First-principles data

Within isotropic Eliashberg theory in r²SCAN, Be3 Pd2 Zr1 [P6/mmm, no. 191] is found to have a superconducting temperature by isotropic Eliashberg theory in r2SCAN of 20.4 K.

As1 K2 Na1 S3 Se1 [Cm, no. 8] was studied in r2SCAN meta-GGA, where its net magnetic moment equals 0.00 μB/atom.

Bi2Ti2O7 (bismuth pyrotitanate) [P4_12_12, no. 92] was studied in r²SCANh (remark: without LO-TO splitting), where its highest zone-center phonon frequency equals 807 cm-1.

The (111) surface of YOF [P4/n] was studied in r2SCAN meta-GGA, where its surface energy equals 1.01 J/m2.

Within phonons at Γ and the response to a field (r²SCAN+rVV10), Co2 Ge5 Li3 Ni3 Sc1 Ti4 [C2, no. 5] (temperature: 600, bands: hse06, carriers: holes, doping: 21) is found to have a static permittivity, as AMSET was given it of 30.2 and a polar phonon's effective energy of 37 meV.

BeCN2 [Cc] was studied in rev-vdW-DF2, where its formation energy equals -0.60 eV/atom.

Within r2SCAN meta-GGA, Al1 C1 N1 Si1 [Pmn2_1, no. 31] is found to have a lattice thermal conductivity in its best direction at 300 K by the Boltzmann equation in r2SCAN of 298.48 W/(m K).

Within r2SCAN meta-GGA, the (110) O20 Sb12 Si1 surface [I23, no. 197] is found to have a surface energy of 0.45 J/m2.

Within r²SCAN+rVV10, Cu5 Ir1 Pd1 Te7 [R3m, no. 160] is found to have a calculated band gap of 0.00 eV.

Within r2SCAN meta-GGA, GaB4N5 [I-4m2] is found to have a formation energy of -0.97 eV/atom.

H2 P6 Si5 [I-43m, no. 217] was studied in r2SCAN meta-GGA, where its volume equals 19.8 Å³/atom.

Within r2SCAN meta-GGA, chalcopyrite beryllium silicon nitride is found to have an electronic permittivity of 4.29, a lowest optical vibration at Γ of 457 cm⁻¹ and a highest vibration at Γ, with the longitudinal shift of 1101 cm⁻¹.

half-Heusler HfCoAs was studied in r2SCAN meta-GGA, where its net magnetic moment equals 0.00 μB/atom.

Within r2SCAN meta-GGA, Mg2Si (dimagnesium silicide) [P4_2/mnm, no. 136] is found to have a formation energy of 0.02 eV/atom. In experiments on Mg2Si (Fm-3m), the formation enthalpy is -67 kJ/mol.

Within r2SCAN meta-GGA, In3 O6 Sn1 [R3, no. 146] is found to have a volume of 13.1 Å³/atom.

Within r2SCAN meta-GGA, S4 Zr3 [Cmmm, no. 65] is found to have a shear modulus of 52 GPa and a Young's modulus of 133 GPa.

Al1 Ge1 Re1 [I4mm, no. 107] was studied in r2SCAN meta-GGA, where its density equals 11.12 g/cm³ and its cohesive energy equals 5.27 eV/atom.

Na2BaCaTa4O12 [Immm] was studied in r2SCAN meta-GGA, where its phonon-limited resistivity at 300 K along the best direction in r2SCAN equals 18.07 μΩ cm, its ratio of the highest to the lowest resistivity by direction in r2SCAN equals 1.14, its phonon-limited resistivity at 77 K by Ziman's formula in r2SCAN equals 1.56 μΩ cm, its rise of the phonon-limited resistivity with temperature at 300 K in r2SCAN equals 0.471 % per K, its Drude lifetime of the electrons at 300 K in r2SCAN equals 19.3 fs and its plasma energy in r2SCAN equals 3.64 eV.

Within ensemble Monte Carlo (on r²SCAN's valleys corrected by HSE06), Ca2 Mg1 Te3 [P2/m, no. 10] is found to have an electron mobility along the field by Monte Carlo of 98 cm²/(V s), a mean energy of electrons at 100 kV/cm of 0.091 eV, a mean velocity of electrons over their first 50 nm at 100 kV/cm of 0.74 10⁷ cm/s and a drift velocity of electrons at 100 kV/cm of 0.79 10⁷ cm/s.

Within r2SCAN meta-GGA, the (221) C3 Hf8 N2 surface [C2/m, no. 12] is found to have a surface energy of 1.95 J/m2.

Within r2SCAN meta-GGA, the (221) Cd1 In2 Li1 surface [P4/mmm, no. 123] is found to have a work function of 3.81 eV.

Ta3NbO6 [P-1] was studied in HSE06 hybrid DFT, where its calculated least direct gap equals 1.09 eV, its calculated band gap with spin-orbit coupling equals 0.94 eV, its density equals 8.95 g/cm³ and its energy above competing phases equals -1 meV/atom.

Cs2SnCl4 [Fmm2] was studied in HSE06 hybrid DFT, where its calculated band gap equals 2.45 eV.

Within r2SCAN meta-GGA, Al1 F5 Sn1 [P2_1/c, no. 14] is found to have a shear modulus of 16 GPa and a Young's modulus of 40 GPa.